DFT results

Formula, Symmetry, System, Functional, Remark, Electron effective mass [m0], lab value
Ca2SbI, "P3m1, trigonal", -, SCAN, -, 0.69, -
Sr2SiS4, "Ama2, orthorhombic", -, LDA, doubtful, 0.45, -
Zr3Br2Cl4, "P3m1, trigonal", -, r²SCAN+D3(BJ), -, 0.70, -
tetragonal scheelite lutetium orthoniobate, -, "+2.4% biaxial strain in the (001) plane, other dimensions held", r²SCAN, -, 2.24, -
bismuth sulphide, "P31c, trigonal", -, r²SCAN, -, 0.25, "Bi2S3 (Pnma): electron mass = 0.76 m_e (polycrystal, 3.4e+19 carriers per cm³, 295 K)"
Sr4AsBr5, "C2/m, monoclinic", -, r²SCAN, -, 0.51, -
RhRbS2, "R-3m, rhombohedral", -, LDA, -, 0.34, -
C10H4F2O2Se, "Pnma, orthorhombic", -, r²SCAN+D3(BJ), -, 2.59, -
IrZrLiSi, "F-43m, cubic", -, LDA (VWN), -, 0.44, -
β-oxygen (O), -, -, rVV10, doubtful, 3.45, -
Ba6MoWO12, R-3, -2% biaxial strain in the (10-10) plane, r²SCAN, doubtful, 1.62, -
Cs2H2SSe, P-1, at 1.5 GPa, GGA-PBEsol, -, 0.43, -